{"compound": "BaCl2", "space_group": "P-62m", "system": "-1.5% uniaxial strain along [11-20]", "method": "PBEsol", "remark": "without LO-TO splitting", "top zone-centre optical mode [cm-1]": 223}
{"compound": "NbO6Rb2Ta", "space_group": "Fm-3m, no. 225", "method": "MACE-MPA-0 (machine-learned potential)", "remark": "without LO-TO splitting", "top zone-centre optical mode [cm-1]": 824}
{"compound": "CrN2Zr", "space_group": "P4/mmm, no. 123", "system": "(001)-plane biaxial strain: +0.75%", "method": "PBEsol", "a [Å]": 3.130, "unit-cell edge length c [Å]": 4.338, "volumetric mass density [g cm⁻³]": 6.693, "mean nearest-neighbour distance [Å]": 2.169, "min. N–1NN distance [Å]": 2.169, "distance from nitrogen to the furthest atom in its first coordination sphere [Å]": 2.213}
{"compound": "Al2AsGa2P2Sb", "space_group": "Cm, no. 8", "system": "(100)-plane biaxial strain: -1.5%", "method": "GLLB-SC", "calculated minimum vertical band gap [eV]": 1.218}
{"compound": "rutile HfO2", "space_group": "P42/mnm", "experimental value": "HfO2 (phase not stated): band gap = 5.8 eV", "method": "r2SCAN", "calculated band-gap energy [eV]": 4.53}
{"compound": "CdCuEuPd", "space_group": "F-43m, no. 216", "method": "LDA (VWN)", "remark": "doubtful", "density of states N(E) averaged over approximately E_F ± 0.2 eV [states/eV per atom]": 1.126, "electron spin polarization in an energy window around E_F [%]": 67.09}
{"compound": "SiC", "space_group": "P63/mmc", "system": "+1% uniaxial strain along [11-20]", "method": "non-SCC DFTB (tight binding)", "lowest ω_opt(Γ) (< 0 if imaginary) [cm-1]": 444.9}
{"compound": "Bi", "space_group": "P4/nmm, no. 129", "experimental value": "Bi (trigonal, R-3m): density = 9.79 g/cm³ (single crystal, 295 K)", "method": "PBEsol", "a [Å]": 4.529, "unit-cell edge length c [Å]": 3.244, "volumetric mass density [g cm⁻³]": 10.43, "mean nearest-neighbour distance [Å]": 3.221}
{"compound": "CdF2", "system": "ultrathin sheet, uniaxial Δa/a_0 = +3.2%, with a the shortest lattice vector", "method": "RPBE", "calculated minimum vertical band gap [eV]": 3.937}
{"compound": "BN", "space_group": "P-6m2, no. 187", "system": "uniaxial strain ∥ [11-20]: +3%", "method": "LDA", "lowest ω_opt(Γ) (< 0 if imaginary) [cm-1]": 51.04}
{"compound": "GeLi4O6Si", "space_group": "Cm, no. 8", "system": "uniaxial strain ∥ [001]: +2.4%", "method": "PBE+D3(BJ)", "calculated band-gap energy [eV]": 4.26}
{"compound": "NaCl-type PZr", "system": "at a pressure of 7.5 GPa", "method": "optB88-vdW", "remark": "without LO-TO splitting", "top zone-centre optical mode [cm-1]": 342}
{"compound": "GaInS6Y2", "space_group": "P-6m2, no. 187", "system": "at a pressure of 4.5 GPa", "method": "LDA", "calculated minimum vertical band gap [eV]": 0.533}
{"compound": "CdTe2Zn", "space_group": "P-4m2, no. 115", "system": "uniaxial ε_[100] = -1.5%, ε_⊥ = 0", "method": "PBEsol", "remark": "without LO-TO splitting", "top zone-centre optical mode [cm-1]": 179}
{"compound": "Ru3Si3Ta2V", "space_group": "Amm2, no. 38", "system": "in the unit cell of Zr2VRu3Si3", "method": "PBEsol", "calculated band-gap energy [eV]": 0.00}
{"compound": "C3Ta2W", "space_group": "Cmcm, no. 63", "method": "LDA", "remark": "doubtful: it includes the strain energy of another functional's geometry", "formation energy from the elements [eV atom⁻¹]": -0.37}
{"compound": "cubic H2Lu", "system": "(111)-plane biaxial strain: +1%", "experimental value": "unstrained H2Lu (Fm-3m): highest zone-centre phonon = 1200 cm⁻¹ (powder, Raman spectroscopy)", "method": "r2SCAN", "remark": "without LO-TO splitting", "top zone-centre optical mode [cm-1]": 1216}
{"compound": "CaF2-type NiSi2", "system": "(111)-plane biaxial strain: -2%", "method": "WC", "density of states N(E) averaged over approximately E_F ± 0.2 eV [states/eV per atom]": 0.306, "⟨v_F⟩ [10⁵ m/s]": 6.286}
{"compound": "β-N2SZr2", "system": "uniaxial strain ∥ [1-100]: +1.5%", "method": "LDA", "remark": "without LO-TO splitting", "top zone-centre optical mode [cm-1]": 645}
{"compound": "BGaNP", "space_group": "P3m1, no. 156", "system": "at a pressure of 10 GPa", "method": "PBE", "calculated minimum vertical band gap [eV]": 0.641}
{"compound": "Cd4Pb2SeS5", "space_group": "P3m1", "system": "on the lattice of Cd4Hg2SeS5", "method": "HSE06@PBE", "calculated band-gap energy [eV]": 1.42}
{"compound": "Mg14AgSb", "space_group": "P-6m2", "system": "+1% uniaxial strain along [0001]", "method": "r2SCAN", "density of states N(E) averaged over approximately E_F ± 0.4 eV [states/eV per atom]": 0.346, "E(ε) − E(0) [meV/atom]": 0.503, "tension-positive uniaxial stress [GPa]": 0.814}
{"compound": "CoFe2V", "space_group": "P4/mmm, no. 123", "method": "MACE-MPA-0 (machine-learned potential)", "mean atomic volume [A^3/atom]": 11.9}
{"compound": "C3PbSi3Sn", "space_group": "P3m1, no. 156", "system": "uniaxial strain ∥ [11-20]: +1.5%", "method": "rev-vdW-DF2", "remark": "doubtful: the cells may differ in a second way, such as a distortion that only some of them made, so their differences needn't come from the stated change", "unit-cell edge length c [Å]": 28.38, "volumetric mass density [g cm⁻³]": 5.924, "mean transverse strain ε_trans [%]": -0.564}
{"compound": "PtAgCu2", "space_group": "P2", "method": "EAM (force field)", "remark": "without LO-TO splitting", "top zone-centre optical mode [cm-1]": 248}
{"compound": "H4KNaPd", "space_group": "I-4m2, no. 119", "method": "PBE", "remark": "doubtful", "harmonic average of the effective mass of holes over crystal directions [m₀]": 3.091}
{"compound": "B1 BrCs", "experimental value": "BrCs (Pm-3m): highest zone-centre phonon = 76.39 cm⁻¹ (measured phonon dispersion)", "method": "r2SCAN", "remark": "without LO-TO splitting", "top zone-centre optical mode [cm-1]": 75}
{"compound": "Sn5Ge3", "space_group": "P-43m", "method": "GFN1-xTB (tight binding)", "empirically predicted hardness H_V [GPa]": 3.170, "longitudinal wave speed c_L in a polycrystal [km s⁻¹]": 4.005, "S-wave velocity of the polycrystalline material [km s⁻¹]": 1.921, "Debye temperature Θ_D from the average sound velocity [K]": 207.8}
{"compound": "Bi2Se3Te3Y2", "space_group": "Cm, no. 8", "method": "r2SCAN+D3(BJ)", "harmonic average of the effective mass of holes over crystal directions [m₀]": 0.650}
{"compound": "rocksalt NTi", "space_group": "Fm-3m, no. 225", "system": "(001)-plane biaxial strain: +0.75%", "method": "MEAM (force field)", "lowest ω_opt(Γ) (< 0 if imaginary) [cm-1]": 436.7}
{"compound": "HfSi2O6", "space_group": "C222", "system": "-0.8% biaxial strain in the (100) plane", "method": "PBEsol", "E(ε) − E(0) [meV/atom]": 1.216, "⟨σ_∥⟩ (tension positive) [GPa]": -1.184}
{"compound": "Sn2Ge2Se3Te", "space_group": "P4/mmm", "method": "r2SCAN", "mean atomic volume [A^3/atom]": 26.1}